When a sheet of Bi₂SeTe₂ (isotropic in-plane strain of +1.6%) is calculated with PBEsol, the effective mass of electrons is 0.08 m_e.
When NbO₁₀PTa₂ in Pmm2, #25 is calculated with r²SCAN, the theoretical E_gap is 0.9 eV.
We ran PBEsol on InAlO3 in P63/mmc (-0.75% biaxial strain in the (0001) plane) and found that its direction-averaged hole mass mh (harmonic mean) is 1.544 m_e, its energy relative to the unstrained structure is 1.479 meV atom⁻¹ and its average in-plane stress (tensile positive) is -2.685 GPa.
When rock salt silver chloride (+3% axial strain along [001] at fixed cross-section) is calculated with r²SCAN+D4 (remark: without LO-TO splitting), the ω_max(Γ) is 122 cm-1. In the lab, unstrained AgCl (Fm-3m) shows a highest zone-centre phonon of 105 cm⁻¹ (290 K, far-infrared reflection).